DFT results

formula & space group & case & theory & remark & result & lab value \\
\hline
Lu$_3$N$_4$Zr$_2$ & P-3m1, trigonal & - & HSE06 & - & computed VBM–CBM gap 0.00 eV & - \\
CN$_3$NbTi$_3$ & Pmm2, orthorhombic & - & PBEsol & - & volume 9.8 Å3/atom & - \\
C$_3$O$_8$Si & C2, monoclinic & - & r2SCAN & - & heat of formation -1.42 eV per atom & - \\
HfS$_2$SnTe$_2$ & P3m1, trigonal & +3% uniaxial strain parallel to [11-20] & HISS & - & density of states within about 0.2 eV of the Fermi energy 0.081 states/eV per atom & - \\
CaZn2O3 & P63mc & - & r2SCAN & - & volume 13.6 Å3/atom & - \\
Cr$_3$Si & Fm-3m, cubic & -0.8% uniaxial strain parallel to [001] & r2SCAN-L & doubtful & net magnetization 0.50 μB per atom & - \\
RuTaVW & P4mm, tetragonal & -4.5% uniaxial strain parallel to [110] & r2SCAN & - & lowest zone-center optical phonon frequency (negative if imaginary) 107.0 1/cm & - \\
MnPt8 & I4/mmm & +2.25% shear strain between [100] and [001] & PBEsol & without LO-TO splitting & highest-frequency Γ mode without LO–TO splitting 216 1/cm & - \\
Ga3Al5As4Bi4 & R3m & - & PBEsol & - & Hill shear modulus 28.88 GPa; isotropic Young's modulus in the Voigt–Reuss–Hill (VRH) scheme 73.32 GPa; second-order elastic constant C$_{11}$ 96.29 GPa; second-order elastic constant C$_{12}$ 32.68 GPa; second-order elastic constant C$_{13}$ 27.84 GPa; second-order elastic constant C$_{33}$ 107.5 GPa & - \\
CLa$_2$ & P4/mmm, tetragonal & - & r2SCAN & - & heat of formation -0.05 eV per atom & - \\
ordered Sr$_{0.5}$Ca$_{0.5}$Sb$_2$ & P-1, triclinic & - & r2SCAN & - & speed of sound (longitudinal, polycrystalline) 3.375 km/s; transverse wave speed c$_T$ in a polycrystalline solid 1.934 km/s; Debye temperature from elastic constants 203.4 K & - \\
ScAlN2 & R3m & -3% biaxial strain in the (11-20) plane & PBEsol & - & volume 11.9 Å3/atom & - \\
InTi$_2$W & P4/mmm, tetragonal & +3% uniaxial strain parallel to [110] & HSE06 & without LO-TO splitting & highest-frequency Γ mode without LO–TO splitting 311 1/cm & - \\
AsGa$_2$In$_3$P$_4$ & Imm2, orthorhombic & (001) in-plane biaxial strain of -1.5% & HSE06 & - & distance from indium to the furthest atom in its first coordination sphere 2.594 Å; strain along the (001) plane normal 1.438 % & - \\
CuO$_8$PtRu$_2$ & Immm, orthorhombic & - & PBEsol & - & ρ$_{calc}$ 7.883 g/cc; ⟨d$_{NN}$⟩ 1.920 Å; unit cell dimension a 6.196 Å; b-axis lattice constant 6.269 Å; length of lattice vector c 6.387 Å; average Cu-site bond length (6 nearest neighbors) 2.002 Å & - \\
NbMoSSe3 & P3m1 & - & r2SCAN+D3(BJ) & without LO-TO splitting & highest-frequency Γ mode without LO–TO splitting 421 1/cm & - \\
As$_4$Ga$_3$In$_2$N & R3m, rhombohedral & +3% (0001) biaxial strain, out-of-plane dimension fixed & r2SCAN & without LO-TO splitting & highest-frequency Γ mode without LO–TO splitting 570 1/cm & - \\
CdPb$_4$SSe$_4$ & I-4m2, tetragonal & - & PET-OMAD-S (machine-learned potential) & - & heat of formation -0.33 eV per atom & - \\
ordered Cd$_{0.25}$Mg$_{0.75}$Te & Pmm2, orthorhombic & - & v2-sregTM & - & directional harmonic mean hole mass ⟨1/m$_h$*⟩⁻¹ 0.413 m0 & - \\
AlGa$_2$N$_4$Sc & P3m1, trigonal & (0001) in-plane biaxial strain of -3% & PBEsol on HSE06 bands with spin–orbit coupling & - & electron mobility (directional average, 300 K) 33.97 cm²/(V s); 300 K electron mobility averaged within the strain plane 50.81 cm²/(V s); electron drift mobility at 300 K, perpendicular to the strain plane 0.288 cm²/(V s); orientation-averaged mobility of holes at 300 K 27.98 cm²/(V s); ⟨μ$_h$⟩ in the strained plane (300 K) 41.94 cm²/(V s); hole mobility μ$_h$ normal to the plane of strain at 300 K 0.047 cm²/(V s) & - \\
Al$_2$Ca$_2$Se$_5$ & P-3m1, trigonal & (0001) in-plane biaxial strain of +0.5% & rVV10 & - & lowest zone-center optical phonon frequency (negative if imaginary) 37.52 1/cm & - \\
LiO & P-6m2, hexagonal & - & r2SCAN & - & mean clamped-ion dielectric constant 2.739; zero-frequency electronic refractive index (directional average) 1.655; birefringence (n$_e$ − n$_o$) 0.291 & - \\
F$_4$PtZn & I-4, tetragonal & using the PdZnF$_4$ cell parameters & PET-OMat-S (machine-learned potential) & - & lowest zone-center optical phonon frequency (negative if imaginary) 94.38 1/cm & - \\
CaPbHf2O6 & Imm2 & - & r2SCAN & doubtful & effective mass of electrons 0.53 m0 & - \\
CuF$_6$Ti & Fm-3m, cubic & - & PBEsol & without LO-TO splitting & highest-frequency Γ mode without LO–TO splitting 655 1/cm & - \\
Cu$_3$Ir$_4$ & R3, rhombohedral & - & r2SCAN & - & lowest zone-center optical phonon frequency (negative if imaginary) 99.92 1/cm & - \\
LiS$_2$Y & I-42d, tetragonal & - & r2SCAN & - & lowest zone-center optical phonon frequency (negative if imaginary) 85.53 1/cm; mean clamped-ion dielectric constant 4.026; zero-frequency electronic refractive index (directional average) 2.006; birefringence (n$_e$ − n$_o$) 0.046 & - \\
BiCuO$_8$W$_2$ & P1, triclinic & +1% (001) biaxial strain, out-of-plane dimension fixed & PBEsol & without LO-TO splitting & highest-frequency Γ mode without LO–TO splitting 871 1/cm & - \\
Pt$_2$Y$_2$Zn & Immm, orthorhombic & - & r2SCAN & - & volume 20.5 Å3/atom & - \\
Ge2SeS & Pmc21 & - & r2SCAN+rVV10 & - & computed VBM–CBM gap 1.24 eV & Ge2SeS (alloy, Pnma): band gap 1.38 eV (polarised absorption and photoreflectance) \\
MnZn2CoSe4 & P-42m & -0.75% uniaxial strain along [001] & MACE-MPA-0 (machine-learned potential) & doubtful: it relaxed to a cell whose proportions differ from the given one's by over 8% & volume 23.1 Å3/atom & - \\
BrCl$_5$Sr$_3$ & Amm2, orthorhombic & - & HSE06 & doubtful: it includes the strain energy of another functional's geometry & heat of formation -2.56 eV per atom & - \\